Calculated properties

The (001) face of potassium fluoride (KF) [Fm3̄m, cubic] (13.6 Å thin film) was studied in HSE06@PBE, where its ionization energy equals 7.79 eV. Experiment gives KF (Fm-3m) an ionisation energy of 10.44 eV (photoelectric threshold).
In₄Ga₂P₃As₃ [P3m1, trigonal] was studied in PET-MAD-S 1.6+D3(BJ) (machine-learned potential), where its C44 equals 28.07 GPa, its νH equals 0.290 and its Vickers hardness HV from an empirical formula equals 4.776 GPa.
the Nowotny–Juza lithium zinc nitride (110) surface (5.2 Å thin film) was studied in HSE06@PBE, where its ionization energy equals 5.04 eV.
Within PBE, Li2TaNbO6 [R-3] is found to have a unit-cell edge length a of 5.203 angstrom, a length of lattice vector c of 13.83 angstrom, a calculated density of 5.897 g/cm3, a mean NN distance of 1.996 angstrom and a smallest interatomic separation of 1.994 angstrom.
Within PBEsol, the (100) surface of Zr2SiGe [Pmn21] (5.7 Å film) is found to have a work function Φ of 3.79 eV.
Within r²SCAN, InAl₂N₃ [Cmc2₁, orthorhombic] is found to have a bulk modulus B0 of 184 GPa.
Within PBE0@PBE, a neutral missing O atom (next to 1 Al and 2 Si) in Ga₂Al₂SiO₈ [C2/m, monoclinic] (cell size N_atoms = 39) is found to have a theoretical maximum gap around the Fermi energy of 4.386 eV and a theoretical highest occupied to lowest unoccupied eigenvalue gap of 4.386 eV.
the Li₂AgAlN₂ (100) surface [Pmn2₁, orthorhombic] (9.7 Å thin film) was studied in HSE06@PBE (remark: doubtful: the cells may differ in a second way, such as a distortion that only some of them made, so their differences needn't come from the stated change), where its theoretical direct band gap equals 1.898 eV.
orthorhombic silicon(IV) sulfide was studied in PET-OMAD-S+D3(BJ) (machine-learned potential), where its V/N equals 22.2 Å³ per atom. In the lab, it shows a volume of 24.65 Å³/atom (diffraction).
Within r²SCAN+rVV10, a neutral missing W atom (site 2 of 4) in ordered WSe₀.₂₅Te₁.₇₅ [Cm, monoclinic] (24-atom simulation cell, with respect to the elemental phases) is found to have an energy of formation of 2.56 eV.
Within PBE, the ordered Sc₀.₅Ga₀.₅N (101̄0) surface [R3̄m, rhombohedral] (4.5 Å thin film) is found to have a mean NN distance of 1.943 angstrom, a z_max − z_min of the slab's atomic positions of 4.473 angstrom and a smallest interatomic separation of 1.769 angstrom.
Within HSE03, the YScInN₃ (010) surface [Imm2, orthorhombic] (4.7 Å thin film) is found to have an EA of 2.03 eV.
A neutral Mn antisite on the vanadium site in MnVO₄ [Cmmm, orthorhombic] (24-atom simulation cell, with respect to the elemental phases) was studied in PBEsol, where its energy of formation equals 2.32 eV.
A Sb substitutional on Sn (site 2 of 2) in Ag₅CuSn₂ [Pm, monoclinic] (substitution level 1/8) was studied in rev-vdW-DF2, where its DOS near EF (about ±0.4 eV) equals 0.267 states/eV per atom.
HfTaNb2N4 [P3m1] was studied in PBEsol, where its DOS near EF (about ±0.2 eV) equals 0.191 states/eV per atom.
antimony(III) selenide (Sb₂Se₃) [Pnma, orthorhombic] was studied in PBE+D3(BJ), where its unit-cell edge length a equals 11.66 angstrom, its lattice constant b equals 3.985 angstrom, its length of lattice vector c equals 11.31 angstrom, its calculated density equals 6.073 g/cm3, its mean NN distance equals 2.686 angstrom and its average interlayer distance d equals 5.830 angstrom. Experiment gives it a = 11.77, b = 3.962, c = 11.62 Å (diffraction, on the paper's own axes) and a density of 5.81 g/cm³ (orthorhombic).
ordered W₀.₅Mo₀.₅SiC₂ [P3m1, trigonal] was studied in r²SCAN, where its DOS near EF (about ±0.4 eV) equals 0.403 states/eV per atom.
A two-dimensional structure of BiInSe₃ [C2/m, monoclinic] (1-layer-thick film) was studied in PBE+D3(BJ), where its EA equals 5.06 eV.
Within PBE, the NaLiSe (110) surface [F4̄3m, cubic] (9.2 Å thin film) (remark: doubtful: the cells may differ in a second way, such as a distortion that only some of them made, so their differences needn't come from the stated change) is found to have an EA of 2.07 eV.
Within PBEsol, Y₃AsP₂ [Immm, orthorhombic] is found to have a DOS near EF (about ±0.4 eV) of 0.133 states/eV per atom, an intraband plasma frequency ωp (isotropic average) of 2.545 eV, a bulk resistivity × MFP, directional mean of 53.94 10⁻¹⁶ Ω m² and an energy of mixing ΔE_mix (reference states: YAs and YP, both in space group Fm3̄m) of 4.411 meV/atom.
Within HSE06@PBE, the (110) surface of C [Fd-3m] (6.3 Å film, hydrogen-capped) is found to have a theoretical direct band gap of 3.014 eV. Measurements on bulk C (diamond, Fd-3m) find a smallest direct gap of 7.12 eV (onset of direct absorption, natural diamond, optical absorption).
A two-dimensional structure of 3R-gallium monoselenide (4 monolayers) was studied in LDA (remark: doubtful), where its EA equals 4.55 eV. Experiment gives GaSe (phase not stated) an electron affinity of 3.35 eV.
A neutral H interstitial in LaGaSc2O6 [R3] (40-atom cell, from the pure elements) was studied in PBE, where its energy of formation equals 2.51 eV.
the InScS₃ (101̄0) surface [P6₃/mmc, hexagonal] (14.4 Å thin film) was studied in LDA, where its EA equals 5.02 eV.
tungstenite (tungsten(IV) sulfide) [P6₃/mmc, hexagonal] was studied in revPBE, where its theoretical maximum gap around the Fermi energy equals 1.039 eV and its theoretical highest occupied to lowest unoccupied eigenvalue gap equals 1.039 eV. When it is measured, the band gap is 1.4 eV (layered van der Waals crystal, 300 K, ionic liquid-gated ambipolar transistor transfer curves).
AuBr [P42/ncm] was studied in r²SCAN+D3(BJ), where its V/N equals 27.5 Å³ per atom. As measured, it has a volume of 28.02 Å³/atom (diffraction).
NiAgIn [P3m1] was studied in MACE-MPA-0 (machine-learned potential), where its lowest zone-center optical phonon frequency (negative if imaginary) equals 71.54 cm^-1.
A neutral V vacancy in VPO5 [C2/m] (28-atom cell) was studied in PBEsol, where its maximum host-atom displacement equals 1.441 angstrom.
zeta-Fe2N-type CV₂ was studied in PET-OMAD-S (machine-learned potential), where its V/N equals 10.6 Å³ per atom. Experiment gives it a volume of 10.99 Å³/atom (diffraction).
Within SevenNet-0 (machine-learned potential), ordered CuIn₀.₅Al₀.₅O₂ [R3̄m, rhombohedral] is found to have a formation energy of -1.54 eV per atom.
Within HSE03, the TiWO₅ (100) surface [Pmn2₁, orthorhombic] (3.8 Å thin film) is found to have a theoretical direct band gap of 4.001 eV.
the Ti₂ZrCN₂ (112̄0) surface [P3m1, trigonal] (4.6 Å thin film) was studied in r²SCAN, where its theoretical electronic band gap equals 0.00 eV.